First-principles data

- trigonal MoTaS2Te2 (No. 156), Bi_Te (next to 3 Mo), dopant: Bi, 12.5%: PBE+D3(BJ) (remark: doubtful) DOS near EF (about ±0.4 eV) 0.559 states/eV per atom
- 4H-Ag (P63/mmc): PBEsol (remark: doubtful) DOS near EF (about ±0.4 eV) 0.269 states/eV per atom
- orthorhombic lanthanum orthoantimonate (No. 60), (100) surface plane, t_film = 8.1 Å: PBE+D3 E_vac − E_VBM 6.44 eV
- zinc-blende indium phosphide (No. 216), (110) surface plane, t_film = 18.7 Å: WC conduction band minimum below the vacuum level 4.26 eV; vs measured: electron affinity 4.38 eV (single crystal, (110) face, photoelectric threshold minus gap)
- tetragonal Al4CuRu (No. 97): PBE (remark: without LO-TO splitting) highest-frequency Γ mode without LO–TO splitting 355 cm^-1
- 3R-WS2 (R3m), sheet, 3 layers: LDA (remark: doubtful) conduction band minimum below the vacuum level 4.18 eV
- ZnSiN2 (R3m), S substituting for N (next to 1 Si), 1 in 14: LDA calculated largest gap near EF 0.908 eV, calculated occupied-unoccupied gap 0.000 eV
- monoclinic Zr6CN5 (No. 12): LDA a 10.68 Å, b-axis length 3.221 Å, cell parameter along the c axis 9.090 Å, volumetric mass density 7.389 g/cm³, average distance from each atom to its closest neighbor 2.264 Å, conventional unit cell angle β 115.2 degrees
- tetragonal diiron arsenide (No. 129), (100) surface plane, t_film = 9.2 Å: r2SCAN+rVV10 (remark: doubtful) workfunction 4.74 eV
- rhombohedral Cd5SeTe4 (No. 160), Bi_Te (site 1 of 4), on 1 of 16 sublattice sites: LDA (remark: doubtful: it includes the strain energy of another functional's geometry) substitution energy 1.72 eV
- trigonal AlGaScN3 (No. 156): MACE-MPA-0 (machine-learned potential) stiffness matrix element C44 49.73 GPa, VRH Poisson's ratio 0.314
- monoclinic Zn3CdO4 (No. 6), Cu_Zn (site 1 of 3), on 1 of 12 sublattice sites: r²SCAN substitution energy 2.48 eV
- hexagonal SrIn3 (No. 194), (0001) surface plane, t_film = 7.5 Å: PBE (remark: doubtful: it includes the strain energy of another functional's geometry) γ_surf 0.46 J/m^2
- orthorhombic SnPbS2 (No. 38), (010) surface plane, t_film = 8.1 Å: r²SCAN average distance from each atom to its closest neighbor 2.623 Å, height difference between the highest and lowest nuclei in the film 6.617 Å, shortest nearest-neighbor distance 2.488 Å
- cubic Zn3MgO4 (No. 215), Cu_Zn, dopant: Cu, 16.7%: PBE+D3 net spin magnetic moment per cell 1 Bohr magnetons, max. atomic spin moment ms 0.758 Bohr magnetons
- Li4SiGeO6 (Cm), (010) surface, 14.2 Å film: WC conduction band minimum below the vacuum level 1.81 eV
- orthorhombic Pb4Pt (No. 68): MACE-MPA-0 (machine-learned potential) formation energy -0.13 eV atom⁻¹
- orthorhombic vanadium-gallium (No. 65), (010) surface plane, t_film = 6.2 Å: PBE DOS near EF (about ±0.2 eV) 1.221 states/eV per atom
- rhombohedral AuAgLi7N3 (No. 160): PBE (remark: doubtful: the cell and its end members may not have kept one structure) ΔH_mix relative to Li7Ag2N3 (R-3m) and Li7Au2N3 (R-3m) -2.118 meV per atom
- tetragonal Pb3Si2C (No. 119): r2SCAN+rVV10 volume per atom 25.7 A^3/atom
- hexagonal VWS4 (No. 187), Va_S[0] (next to 3 W), 24 atoms per supercell: PBE+D3(BJ) mean radial displacement of the defect's first coordination shell (positive outward) -0.035 Å, max. displacement of host atoms 0.047 Å
- tetragonal NiPd2RuGe2 (No. 115), Fe_Ru, on 1 of 4 sublattice sites: PBE a 3.680 Å, cell parameter along the c axis 6.479 Å, mean distance between the dopant and its 8 nearest neighbours 2.493 Å, volumetric strain based on volume per atom -0.930 %
- cubic niobium (No. 229), (110) surface plane, t_film = 9.2 Å: optB86b-vdW DOS near EF (about ±0.2 eV) 1.301 states/eV per atom
- orthorhombic NbVO4 (No. 44), (100) surface plane, t_film = 3.9 Å: SevenNet-l3i5 (machine-learned potential) γ_surf 0.41 J/m^2
- orthorhombic HfTi2CN2 (No. 44): PET-OMat-S (machine-learned potential) (remark: without LO-TO splitting) highest-frequency Γ mode without LO–TO splitting 659 cm^-1
- orthorhombic MoCrW2O12 (No. 44): r²SCAN (remark: doubtful: the cell and its end members may not have kept one structure) ΔH_mix relative to WMoO6 (Imma) and WCrO6 (Imma) 5.504 meV per atom
- HfGe3O8 (Cmmm), N substituting for O (site 1 of 3), 12.5% N: r²SCAN (remark: doubtful) max. atomic spin moment ms 0.651 Bohr magnetons
- monoclinic Sb2Y3Al3N8 (No. 6): PET-OMat-S+D3(BJ) (machine-learned potential) elastic-constant Debye temperature TD 393.1 K
- tetragonal SnIn (No. 123): revPBE (remark: doubtful: the cell and its end members may not have kept one structure) ΔE_mix vs. I4/mmm In and I4/mmm Sn 3.161 meV per atom
- HfO2 (P42/nmc), (100) surface, 9.0 Å film: PBE calculated direct gap Eg,dir 3.218 eV; vs measured: bulk HfO2 (monoclinic, P21/c): smallest direct gap 5.61 eV (powder, 300 K, diffuse reflectance)
- Sn3Ge6Se4S2Te3 (Cm): HSE06 (remark: doubtful: it includes the strain energy of another functional's geometry) ΔH_mix relative to SnGe2Se2Te (P3m1) and SnGe2S2Te (P3m1) 0.809 meV per atom
- orthorhombic BiCdS2Cl (No. 62): HSE06@PBE calculated direct gap Eg,dir 2.893 eV